How well do first-principles methods describe schafarzikite (FeSb2O4)?

Néel temperature. Measurements give 46 K and 45 K (by magnetometry and neutron diffraction, on a powder). Calculations give 30 K with r²SCAN+U.